First-principles data

compound, space group, case, theory, remark, work function [eV], observed
C49 HfSi2, -, "(110)-oriented surface, slab thickness = 10.7 Å", PW91, -, 2.96, HfSi2 (Cmcm): work function = 4.51 eV (298 K)
CoNiAs2, No. 164, "(11-20)-oriented surface, slab thickness = 3.6 Å", PBE, -, 4.78, -
PdNi, P-3m1, "(10-10) surface, 4.6 Å film", LDA, -, 5.38, -
SnGeTe4, -, free-standing 2D crystal, r²SCAN, doubtful, 5.25, -
RuNiGe4, No. 166, "(11-20)-oriented surface, slab thickness = 6.1 Å", PBEsol, -, 4.60, -
TaNb, No. 65, "(010)-oriented surface, slab thickness = 4.6 Å", PBE, -, 4.66, -
Cu, No. 225, "(311)-oriented surface, slab thickness = 14.0 Å", rev-vdW-DF2, -, 4.72, work function = 4.42 eV ((311) face)
delta-AuSn, No. 194, "(10-10)-oriented surface, slab thickness = 7.5 Å", r²SCAN, -, 4.29, -
hexagonal close-packed Pd, -, "(0001)-oriented surface, slab thickness = 11.4 Å", optB86b-vdW, -, 5.55, Pd (Fm-3m): work function = 5.12 eV (given as minus the chemical potential of the bulk metal)
BaTaS3, No. 194, "(10-10)-oriented surface, slab thickness = 5.9 Å", r²SCAN, -, 2.68, -
BiSbTe3, -, "Si atom occupying a Bi lattice site in a sheet, doped with 25% silicon", PBEsol, -, 4.99, -
CoAl, -, "thin (100)-oriented layer, roughly 8 angstroms thick, using the ordered phase's crystallographic axes, outermost aluminum atoms replaced by gallium", PBE, -, 4.42, -
B2 VFe, -, "(110)-oriented surface, slab thickness = 16.1 Å", r2SCAN+rVV10, doubtful, 4.55, -
Cu2Al5, P-1, "(010) surface, 5.7 Å film", PBE+D3(BJ), -, 4.19, -
rhombohedral Ni3S2, -, "(0001)-oriented surface, slab thickness = 7.0 Å", PBEsol, -, 5.35, -
NiCo2SiGe, P-6m2, "(11-20) surface, 5.7 Å film", vdW-DF, -, 4.72, -
NbPdSi, Pnma, "(001) surface, 14.8 Å film", PBE, -, 4.24, -
WC-type NbN, -, "(11-20)-oriented surface, slab thickness = 5.9 Å", PBE, -, 3.58, NbN (phase not stated): work function = 3.92 eV
TaNbC2, -, "thin (110)-oriented layer, film thickness ~11 Å, {100}-oriented with respect to the parent cubic axes", PBEsol, -, 3.70, -
Pd2GeSi, P21/m, "(010) surface, 7.0 Å film", PBEsol, -, 4.60, -
Co2Pd, No. 164, "(11-20)-oriented surface, slab thickness = 6.6 Å", RPBE, -, 4.03, -
Fe3Ge, Pm-3m, "(111) surface, 6.2 Å film", PBEsol, -, 4.85, -
alpha-Ti, -, "(0001)-oriented surface, slab thickness = 6.9 Å", PBEsol, -, 4.55, work function = 4.6 eV ((0001) face)
CdAl, No. 166, "(10-10)-oriented surface, slab thickness = 5.1 Å", PBE+D3, -, 3.84, -
Pt3Hg, No. 221, "(111)-oriented surface, slab thickness = 9.3 Å", PBEsol, -, 5.28, -
Ta2V3Si, No. 194, "(10-10)-oriented surface, slab thickness = 12.8 Å", PBE, -, 4.31, -
GeSnC2, No. 160, "(11-20)-oriented surface, slab thickness = 3.4 Å", PBE, -, 4.12, -
GeSb2Se2Te2, -, "Bi substituting for Te (3-fold site) in a sheet, 1 in 8", PBE, doubtful, 4.72, -
ZrSnTe, No. 129, "(100)-oriented surface, slab thickness = 8.2 Å", PBE, -, 4.34, -
ZrVN2, R-3m, "(10-10) surface, 4.5 Å film", r²SCAN, -, 3.92, -
RuFe2Ni, No. 123, "(110)-oriented surface, slab thickness = 8.4 Å", PBEsol, -, 4.74, -
TiCo2Al, P4/mmm, "(110) surface, 6.2 Å film", PBE, -, 4.54, -